When Li2PdTeO6 in R3 is calculated with mTASK, the calculated maximum gap around the Fermi energy is 2.897 eV and the calculated gap between the highest occupied and lowest unoccupied levels is 2.897 eV. When an I atom occupying a Cl lattice site (I_Cl) in hexagonal SrHOCl in #186 (1 in 8) is calculated with PBEsol, the calculated maximum gap around the Fermi energy is 4.471 eV and the calculated gap between the highest occupied and lowest unoccupied levels is 4.471 eV. When a neutral Cs vacancy (V_Cs) in monoclinic InMgCsAs2 in #12 (30-atom cell) is calculated with HSE06, the calculated maximum gap around the Fermi energy is 1.373 eV and the calculated gap between the highest occupied and lowest unoccupied levels is 0.000 eV. We ran B3LYP on a neutral N vacancy (V_N) (site 2 of 3) in orthorhombic GaMnMg2N4 in #31 (32-atom cell) and found that its calculated maximum gap around the Fermi energy is 1.321 eV, its calculated gap between the highest occupied and lowest unoccupied levels is 1.321 eV, its total spin magnetic moment of the cell is 9 μ_B and its maximum site-projected spin moment is 2.395 μ_B. When orthorhombic In8PCAs6 in #38 (far pair) is calculated with HSE06, the calculated maximum gap around the Fermi energy is 0.395 eV and the calculated gap between the highest occupied and lowest unoccupied levels is 0.000 eV. When neutral interstitial O (O_i) in trigonal SnSi11 in #157 (36-atom cell) is calculated with optPBE-vdW, the calculated maximum gap around the Fermi energy is 0.466 eV and the calculated gap between the highest occupied and lowest unoccupied levels is 0.466 eV. We ran ωB97X on monoclinic Al2GaAsSb2 in #8 and found that its calculated maximum gap around the Fermi energy is 5.567 eV and its calculated gap between the highest occupied and lowest unoccupied levels is 5.567 eV. We ran HSE06 on a P atom occupying a Se lattice site (P_Se) (site 4 of 6) in monoclinic Al2GaCu3Se6 in #5 (1 in 12) and found that its calculated maximum gap around the Fermi energy is 1.729 eV and its calculated gap between the highest occupied and lowest unoccupied levels is 0.000 eV. We ran PBEsol on GaAl3As4 in I-42m and found that its calculated maximum gap around the Fermi energy is 1.359 eV and its calculated gap between the highest occupied and lowest unoccupied levels is 1.359 eV. When Ga0.25Al0.75As (alloy, F-43m) is measured, the band gap is 2.0 eV (300 K, indirect, Schottky barrier photoresponse). When a neutral Te vacancy (V_Te) (site 7 of 7) in monoclinic Hg4CdMg2Te7 in #8 (42-atom cell) is calculated with B3LYP, the calculated maximum gap around the Fermi energy is 0.797 eV and the calculated gap between the highest occupied and lowest unoccupied levels is 0.797 eV. We ran r²SCAN+rVV10 on a S atom occupying an O lattice site (S_O) (next to 2 Bi) in rhombohedral MoBi6O12 in #148 (1 in 24) (remark: doubtful: the cells may differ in a second way, such as a distortion that only some of them made, so their differences needn't come from the stated change) and found that its calculated maximum gap around the Fermi energy is 2.354 eV and its calculated gap between the highest occupied and lowest unoccupied levels is 2.354 eV. We ran HSE06 on a Si atom occupying a P lattice site (Si_P) in tetragonal CuPS3 in #136 (1 in 8) and found that its calculated maximum gap around the Fermi energy is 2.186 eV and its calculated gap between the highest occupied and lowest unoccupied levels is 0.000 eV. As measured, undoped CuPS3 (P42/mnm) has a band gap of 2.2 eV (298 K, UV-vis diffuse reflectance). We ran PBEsol0 on triclinic ordered Ge6.5Si0.5C in #1 (remark: doubtful) and found that its calculated maximum gap around the Fermi energy is 0.472 eV and its calculated gap between the highest occupied and lowest unoccupied levels is 0.472 eV. We ran HSE06 on In2Ga2Al3N7 in Cm and found that its calculated maximum gap around the Fermi energy is 2.589 eV and its calculated gap between the highest occupied and lowest unoccupied levels is 2.589 eV. We ran PBEsol on a Cd atom occupying a Ga lattice site (Cd_Ga) (site 4 of 5) in monoclinic Ga5InP4As2 in #8 (1 in 15) and found that its calculated maximum gap around the Fermi energy is 0.775 eV and its calculated gap between the highest occupied and lowest unoccupied levels is 0.000 eV. When a neutral Te self-interstitial (Te_i) in trigonal PbSrTeO6 in #149 (27-atom cell) is calculated with evGW0@r²SCAN, the calculated maximum gap around the Fermi energy is 3.423 eV and the calculated gap between the highest occupied and lowest unoccupied levels is 3.423 eV. When Co substituting for Ag in LaAgSeTe in P21/c (12.5% Co) is calculated with B3PW91, the calculated maximum gap around the Fermi energy is 1.500 eV, the calculated gap between the highest occupied and lowest unoccupied levels is 1.500 eV, the total spin magnetic moment of the cell is 2 μ_B and the maximum site-projected spin moment is 1.902 μ_B. When monoclinic sodium aluminum hexafluoride in #14 is calculated with HSE06, the calculated maximum gap around the Fermi energy is 9.171 eV and the calculated gap between the highest occupied and lowest unoccupied levels is 9.171 eV. When a Rh atom occupying a Ge lattice site (Rh_Ge) in monoclinic hafnium germanate in #15 (1 in 4) is calculated with evGW@r²SCAN (remark: doubtful), the calculated maximum gap around the Fermi energy is 2.355 eV. We ran PBEsol on orthorhombic Rb4Au2SbBi in #38 and found that its calculated maximum gap around the Fermi energy is 1.064 eV and its calculated gap between the highest occupied and lowest unoccupied levels is 1.064 eV. We ran HSE06 on delafossite AgAlO2 in R-3m and found that its calculated maximum gap around the Fermi energy is 2.836 eV and its calculated gap between the highest occupied and lowest unoccupied levels is 2.836 eV. When it is measured, the band gap is 3.2 eV (3-layer polytype, powder, diffuse reflectance). We ran r²SCAN on neutral As on the Al site (As_Al) (site 1 of 3) in orthorhombic ordered Ga0.4Al0.6As0.8Sb0.2 in #44 (30-atom cell) and found that its calculated maximum gap around the Fermi energy is 0.322 eV and its calculated gap between the highest occupied and lowest unoccupied levels is 0.322 eV. When a Pb atom occupying a Ga lattice site (Pb_Ga) in spinel zinc gallium oxide (1 in 8) is calculated with HSE06, the calculated maximum gap around the Fermi energy is 2.463 eV and the calculated gap between the highest occupied and lowest unoccupied levels is 0.000 eV. When LiBr in F-43m is calculated with GW (G0W0 from r²SCAN), the calculated maximum gap around the Fermi energy is 7.659 eV and the calculated gap between the highest occupied and lowest unoccupied levels is 7.659 eV. Experimentally, LiBr (NaCl structure, Fm-3m) has a band gap of 7.6 eV. When neutral Si on the Ge site (Si_Ge) in orthorhombic ordered Si0.5Ge0.25Sn0.25 in #24 (32-atom cell) is calculated with HSE06, the calculated maximum gap around the Fermi energy is 0.788 eV and the calculated gap between the highest occupied and lowest unoccupied levels is 0.788 eV. We ran AM05 on a Cs atom occupying a K lattice site (Cs_K) in orthorhombic CdK2O2 in #60 (1 in 16) and found that its calculated maximum gap around the Fermi energy is 1.498 eV and its calculated gap between the highest occupied and lowest unoccupied levels is 1.498 eV. When a neutral Zn vacancy (V_Zn) (site 2 of 3) in orthorhombic Zn2HgS3 in #25 (48-atom cell) is calculated with HSE06, the calculated maximum gap around the Fermi energy is 1.912 eV and the calculated gap between the highest occupied and lowest unoccupied levels is 0.000 eV. We ran PBEsol on a neutral In vacancy (V_In) (site 3 of 3) in monoclinic ordered In0.5Al0.5P in #8 (36-atom cell) and found that its calculated maximum gap around the Fermi energy is 0.550 eV and its calculated gap between the highest occupied and lowest unoccupied levels is 0.000 eV. When In0.5Al0.5P (alloy, F-43m) is measured, the smallest direct gap is 2.61 eV (film, 6e+17 carriers per cm³, p-type cladding layer in laser structure, photoreflectance). When a neutral Cu interstitial in Cs2SbSnH in P-1 (30-atom cell) is calculated with r²SCAN, the calculated maximum gap around the Fermi energy is 0.488 eV and the calculated gap between the highest occupied and lowest unoccupied levels is 0.488 eV. When rhombohedral ordered In0.5Ga0.5P0.5As0.5 in #160 is calculated with TM, the calculated maximum gap around the Fermi energy is 0.318 eV and the calculated gap between the highest occupied and lowest unoccupied levels is 0.318 eV. When a Mg atom occupying a Cu lattice site (Mg_Cu) in stannite-type ZnCu2GeTe4 (1 in 8) is calculated with HSE06, the calculated maximum gap around the Fermi energy is 0.298 eV and the calculated gap between the highest occupied and lowest unoccupied levels is 0.000 eV. When monoclinic ordered ZnS0.4Se0.6 in #8 is calculated with DD-RSH-CAM, the calculated maximum gap around the Fermi energy is 3.249 eV and the calculated gap between the highest occupied and lowest unoccupied levels is 3.249 eV. When ZnS0.4Se0.6 (alloy, F-43m) is measured, the band gap is 2.83 eV (film, optical transmittance).